DFT results

Calculations on ZrTi₃N₄ (Cmmm, No. 65) with r2SCAN yield a computed band gap of 0.00 eV.

Calculations on ErFe₃Co₂ (P6/mmm, No. 191) with r2SCAN (remark: 4f moments left out) yield a largest atomic moment of 2.82 μB, a magnetisation of 1.48 T, a size of the spin polarisation at Fermi level of 51 % and a lead of parallel spins over the best other order of 124 meV per magnetic atom.

With r2SCAN, we obtain for Cu₂GeTe₂S (Cc, No. 9) a shear modulus of 25 GPa and a Young's modulus of 67 GPa.

With r²SCAN0, we obtain for Sr₇ZnZr₈(BO₃)₁₆ (P1, No. 1) (no spin) an energy of formation of -3.16 eV per atom.

With G0W0 with the Bethe-Salpeter equation (from r²SCAN), we obtain for ScInS₃ (Cmc2₁, No. 36) (remark: estimated for the indirect exciton, with the direct one at 3.16 eV) a computed optical gap by G0W0 and the Bethe-Salpeter equation of 3.06 eV.

With r2SCAN, we obtain for the Magnéli phase Ti₉O₁₇ (1̄11) surface an adsorption energy of CO by r2SCAN of -0.495 eV.

With r2SCAN, we obtain for a (100) slab of thulium monophosphide (TmP) (Fm3̄m, No. 225) a surface energy of 0.87 J/m².

Calculations on BaGaBi₂ (I4/mmm, No. 139) with r²SCAN+rVV10 yield a volume of 32.7 Å³ per atom.

With r2SCAN, we obtain for Ti₃Si₂ (P4/mbm, No. 127) an elongation of the equilibrium shape of 1, a flatness of the equilibrium shape of 1.04, a mean surface energy of the equilibrium shape of 2.21 J/m², a formation energy of a 5 nm particle of -0.534 eV per atom and a sphericity of the equilibrium shape of 0.96.

With r2SCAN, we obtain for RbNbO3 (P-1) a volume of 17.5 Å³ per atom. In experiments on it, the volume is 17.24 Å³/atom (diffraction).

Calculations on the Cr₃NiP₄ (101) surface (Pm, No. 6) with RPBE yield an adsorption energy of whole N2 in RPBE of -0.14 eV.

With PBEsol, we obtain for a single gallium impurity atom in vanadium digermanide (VGe₂) (P6₂22, No. 180) a heat of solution of Ga of -0.08 eV, a heat of solution of Ga at saturation of 0.00 eV, a change of volume by one atom of Ga of 0.0 Å³ and an excess of the heat at saturation over that from the element of 0.09 eV.

Calculations on Ra₃Te₂O₉ (P6₃/mmc, No. 194) with HSE06 yield a computed least direct gap of 4.33 eV.

Calculations on hardystonite (Ca₂ZnSi₂O₇) (compare: mixture) with PBEsol against the same mixture relaxed again yield an energy in PBEsol above the mixture of its competing phases of 12 meV per atom.

With r²SCAN, against HSE06's band edges, we obtain for a Rb vacancy in Rb₂GeTe₃O₁₂ (R3̄m, No. 166) a defect's acceptor level, above the valence-band top of 0.90 eV and a defect's deepest level, from the nearer band edge of 0.90 eV.

With r²SCAN+rVV10, we obtain for a neutral Te vacancy in rock-salt tin monotelluride (Te-rich) a defect formation energy of 2.08 eV.